HSE06 hybrid DFT gives K3Ac2NpSe6 [C2/m] a theoretical smallest direct gap of 2.58 eV.
Experimentally, BiNbO4 (Pnna) has a band gap of 3.08 eV (powder, diffuse reflectance). Experimentally, BiNbO4 (P-1) has a band gap of 3.36 eV (powder, diffuse reflectance). GW (G0W0 from r2SCAN) gives α-BiNbO₄ a theoretical smallest direct gap of 4.60 eV, a Z factor at the valence band edge of 0.74, a Z_CBM of 0.80, a bandgap calculated with spin–orbit coupling (SOC) of 4.32 eV and a theoretical SOC-corrected minimum direct gap of 4.38 eV.
GW (G0W0 from r2SCAN) predicts that orthorhombic Fe2 Mg1 O4 [Cmcm] has a theoretical smallest direct gap of 2.05 eV, a bandgap calculated with spin–orbit coupling (SOC) of 2.05 eV, a Z factor at the valence band edge of 0.74 and a Z_CBM of 0.65.
HSE06 hybrid DFT predicts that triclinic C₃₀H₄₄P₂PtS₂ [P1̄] has a theoretical smallest direct gap of 3.62 eV, a bandgap calculated with spin–orbit coupling (SOC) of 3.58 eV and a theoretical SOC-corrected minimum direct gap of 3.60 eV.
HSE06 hybrid DFT gives triclinic C₉H₈INO₂S [P1̄] a theoretical smallest direct gap of 3.76 eV, a bandgap calculated with spin–orbit coupling (SOC) of 3.56 eV and a theoretical SOC-corrected minimum direct gap of 3.68 eV.
HSE06 hybrid DFT predicts that trigonal As2 O8 Sn1 Sr1 [P3̄] has a theoretical smallest direct gap of 4.80 eV, a bandgap calculated with spin–orbit coupling (SOC) of 4.58 eV and a theoretical SOC-corrected minimum direct gap of 4.78 eV.
HSE06 hybrid DFT gives monoclinic Ca1 In1 Li1 N2 [P2₁/c] a theoretical smallest direct gap of 2.06 eV and a bandgap calculated with spin–orbit coupling (SOC) of 2.06 eV.
HSE06 hybrid DFT gives tetragonal Br4 Cs2 I2 Nb1 [I4/mmm] a theoretical smallest direct gap of 1.20 eV.
r2SCAN+U+rVV10 predicts that monoclinic Cl6 Cr1 Tm1 [C2] (remark: 4f levels left out) has a theoretical smallest direct gap of 2.92 eV.
Experimentally, Al1 Ga1 O3 (alloy, R-3c) has a band gap of 6.45 eV (film, XPS energy-loss onset). HSE06 hybrid DFT gives rhombohedral Al1 Ga1 O3 [R32] a theoretical smallest direct gap of 6.17 eV and a bandgap calculated with spin–orbit coupling (SOC) of 6.02 eV.
HSE06 hybrid DFT gives rhombohedral Ac1 Fe1 O6 Pb2 [R3] a theoretical smallest direct gap of 2.33 eV and a bandgap calculated with spin–orbit coupling (SOC) of 2.15 eV.
HSE06 hybrid DFT predicts that Lu2FeTiO6 [P-1] has a theoretical smallest direct gap of 2.58 eV.
HSE06 hybrid DFT gives monoclinic C₂₁H₁₅FO₂ [P2₁] a theoretical smallest direct gap of 3.90 eV and a bandgap calculated with spin–orbit coupling (SOC) of 3.88 eV.
HSE06 hybrid DFT gives rhombohedral Cu1 F6 Y1 [R3̄] a theoretical smallest direct gap of 4.35 eV.
HSE06 hybrid DFT predicts that triclinic Ag2 Cu1 F8 Pb1 [P1̄] has a theoretical smallest direct gap of 1.96 eV and a bandgap calculated with spin–orbit coupling (SOC) of 1.90 eV.
HSE06 hybrid DFT gives KNaRuBr6 [P312] a theoretical smallest direct gap of 1.60 eV.